Within LDA, Rb3SeO4H (space group P-43m, No. 215) (remark: without LO-TO splitting) is found to have a maximum zone-center phonon frequency (no LO-TO splitting) of 834 cm^-1.
CaCuO2 (space group P4/mmm) (-1.5% uniaxial strain along [110]) was studied in HSE (remark: without LO-TO splitting), where its maximum zone-center phonon frequency (no LO-TO splitting) equals 620 cm^-1. Experimentally, CaCuO2 (infinite-layer, P4/mmm) has a highest zone-centre phonon of 573 cm⁻¹ (film, 300 K, infrared reflectivity).
LaTi3 (space group Cmmm) was studied in HSE (remark: doubtful: it relaxed to a cell whose proportions differ from the given one's by over 8%), where its calculated band-gap energy equals 0.00 eV.
Within HSE, NaKBr2 (space group Fm-3m, No. 225) is found to have a calculated Eg^dir of 4.812 eV.
Within SevenNet-0 (machine-learned potential), NaAgPtBr6 (space group P312) is found to have a c44 of 4.66 GPa, a Poisson's ratio from the Hill-averaged bulk and shear moduli of 0.354, an aggregate compressional wave velocity VP of 2.231 km/s, a polycrystalline shear wave velocity of 1.060 km/s and a Debye temperature from elastic wave velocities of 113.8 K.
Within MS-PBEl, Ca3Ga2O6 (space group I4/mmm, No. 139) (at p = 3 GPa) is found to have a volume per atom of 12.4 Å^3/atom.
Mg2HgZnTe4 (space group Pmm2, No. 25) was studied in PET-OMat-S (machine-learned potential), where its formation energy from the elements equals -0.59 eV atom⁻¹.
Within HSE, BaCaPt2O6 (space group Amm2, No. 38) is found to have a mean Ba–neighbor distance (8 nearest neighbors) of 2.646 Å.
B4N2PAs (space group R3m, No. 160) (uniaxially strained by -1.5% along [0001], zero transverse strain) was studied in HSE, where its calculated Eg^dir equals 1.696 eV, its E_strained − E_unstrained equals 3.994 meV/atom and its σ_uniaxial (tensile > 0) equals -9.498 GPa.
Within HSE12s+SOC, TlNbO4 (space group P2/c, No. 13) is found to have a calculated band-gap energy of 3.95 eV.
Sn2Se2S (space group Pm) was studied in optPBE-vdW, where its volume per atom equals 26.5 Å^3/atom.
Ba2ScAgO4 (space group P4/mmm, No. 123) was studied in GGA-PBEsol, where its formation energy from the elements equals -2.55 eV atom⁻¹.
Within r²SCAN, Ge2MgS2Te (space group P3m1, No. 156) is found to have a volume per atom of 23.2 Å^3/atom.
Mo3Ir (space group Pm-3n, No. 223) was studied in LDA, where its volume per atom equals 14.8 Å^3/atom.
Within GGA-PBEsol, Ba2GaSi5In2 (space group Amm2, No. 38) is found to have a calculated band-gap energy of 0.00 eV.
HfMoSi2C4 (space group P3m1, No. 156) ((0001) in-plane biaxial strain of -1%) was studied in rev-vdW-DF2, where its calculated band-gap energy equals 0.00 eV.